Computed values

Calculations on HfZrO4 [Cmmm] (-3% biaxial strain in the (001) plane) with GGA-PBEsol yield a total (electronic + ionic) dielectric constant of 30.9. When Hf0.5Zr0.5O2 (alloy) is measured, the static permittivity is 61 (10 nm film, 1 kHz, zero bias, oxygen-deficient (0.1 s ozone dose), mixed orthorhombic/tetragonal, small-signal capacitance).
With DFT-LDA, we obtain for akimotoite (MgSiO₃) [R3̄] a total (electronic + ionic) dielectric constant of 9.0. In experiments on MgSiO3 (phase not stated), the static permittivity is 6 (ceramic, at 1 MHz).
Calculations on GaN [P63/mmc] with GGA-PBE (remark: doubtful) yield a total (electronic + ionic) dielectric constant of 78.6. When GaN (2H, P63mc) is measured, the static permittivity is 8.9.
With GGA-PBEsol, we obtain for C [Fd3̄m] (ε_biax = -1.5% in the (001) plane) a total (electronic + ionic) dielectric constant of 5.8. Experimentally, unstrained C (cubic, Fd-3m) has a static permittivity of 5.7.
Calculations on GeC [P3m1] (ε_biax = -4.5% in the (0001) plane) with r2SCAN meta-GGA yield a total (electronic + ionic) dielectric constant of 10.1.
Calculations on matlockite-type BaFBr [P4/nmm] with GGA-PBEsol yield a total (electronic + ionic) dielectric constant of 8.7.
With PBE+D3(BJ), we obtain for Mg₂ZnCl₆ [C2/m] a total (electronic + ionic) dielectric constant of 6.5.
Calculations on InGaO₃ [R32] (ε_biax = -2.25% in the (101̄0) plane) with GGA-PBE yield a total (electronic + ionic) dielectric constant of 15.0.
Calculations on AlCl3 [C2/m] (-2.25% biaxial strain in the (001) plane) with PBE+D3(BJ) yield a total (electronic + ionic) dielectric constant of 5.5.
With r2SCAN meta-GGA, we obtain for Ag₃IBr₂ [P3̄m1] a total (electronic + ionic) dielectric constant of 14.1.
Calculations on rock-salt SrSe [Fm-3m] (-2.4% uniaxial strain along [001]) with GGA-PBEsol yield a total (electronic + ionic) dielectric constant of 11.3. Experimentally, unstrained SrSe (Fm-3m) has a static permittivity of 8.5.
With RPBE, we obtain for cubic AlP (ε_biax = +0.75% in the (001) plane) a total (electronic + ionic) dielectric constant of 10.4. As measured, unstrained AlP (F-43m) has a static permittivity of 9.8 (300 K).
With GGA-PBEsol, we obtain for ordered Mg₀.₅Cd₀.₅S₀.₅Se₀.₅ [P3m1] (+3.6% [112̄0] uniaxial strain) a total (electronic + ionic) dielectric constant of 8.5.
With GGA-PBEsol, we obtain for wurtzite BeS [P63mc] a total (electronic + ionic) dielectric constant of 7.2.
Calculations on Ga2Al2SiO8 [C2/m] with GGA-PBEsol yield a total (electronic + ionic) dielectric constant of 10.1.
Calculations on InP [P6₃mc] (at a pressure of 10 GPa) with r2SCAN+D4 yield a total (electronic + ionic) dielectric constant of 10.7. In experiments on InP (F-43m), the static permittivity is 12.56 (neither constant stress nor constant strain).
With GGA-PBE, we obtain for Al₃P₂As [P3m1] (+0.5% [0001] uniaxial strain) a total (electronic + ionic) dielectric constant of 10.9.
Calculations on GaAl3As4 [Amm2] (-1.5% uniaxial strain along [100]) with r2SCAN+D3(BJ)-ATM yield a total (electronic + ionic) dielectric constant of 10.8.
With GGA-PBE, we obtain for ordered In₀.₅Al₀.₅N [P3m1] (+3% [0001] uniaxial strain, lateral dimensions fixed) (remark: doubtful) a total (electronic + ionic) dielectric constant of 12.6.
With r2SCAN meta-GGA, we obtain for ferroelectric LiNbO₃ a total (electronic + ionic) dielectric constant of 34.3. Experimentally, it has a static permittivity of 28 (single crystal, along polar axis).
With GGA-PBE, we obtain for Mg4SeTe3 [P3m1] (+1% biaxial strain in the (0001) plane) a total (electronic + ionic) dielectric constant of 8.2.
Calculations on ordered Cd₀.₇₅Zn₀.₂₅S₀.₅Se₀.₅ [Cmm2] with r2SCAN meta-GGA yield a total (electronic + ionic) dielectric constant of 9.6.
With GGA-PBE, we obtain for magnesite (MgCO3) [R-3c] (+2% biaxial strain in the (0001) plane) a total (electronic + ionic) dielectric constant of 7.6. As measured, unstrained MgCO3 (R-3c) has a static permittivity of 8.1 (291 K, at 200 kHz).
Calculations on ordered CuAl₀.₅Ga₀.₅S₂ [I4̄] with r2SCAN+D4 yield a total (electronic + ionic) dielectric constant of 8.7.
Calculations on ordered Sc₀.₅Ga₀.₅N [R3̄m] with GGA-PBEsol yield a total (electronic + ionic) dielectric constant of 46.2.
With r2SCAN meta-GGA, we obtain for trirutile Li₂TiF₆ a total (electronic + ionic) dielectric constant of 8.4.
With GGA-PBE, we obtain for InAl3P2As2 [Pm] (+1.6% biaxial strain in the (001) plane) (remark: doubtful) a total (electronic + ionic) dielectric constant of 12.5.
With GGA-PBE, we obtain for ordered Cd₀.₈Zn₀.₂S [Imm2] (remark: doubtful) a total (electronic + ionic) dielectric constant of 10.2.
Calculations on Cs2O [R-3m] (+3% uniaxial strain along [1-100], other dimensions held) with GGA-PBE (remark: doubtful) yield a total (electronic + ionic) dielectric constant of 12.3.
With PBE+D3(BJ), we obtain for GaS [P6̄m2] (ε_biax = +3% in the (0001) plane) (remark: doubtful) a total (electronic + ionic) dielectric constant of 9.5. In experiments on unstrained GaS (P63/mmc), the static permittivity is 8.63 (average over crystal directions).
Calculations on rock-salt SrTe with GGA-PBE yield a total (electronic + ionic) dielectric constant of 11.9.
With GGA-PBEsol, we obtain for K2AuAs [Cmcm] (-2% biaxial strain in the (001) plane) (remark: doubtful) a total (electronic + ionic) dielectric constant of 13.2.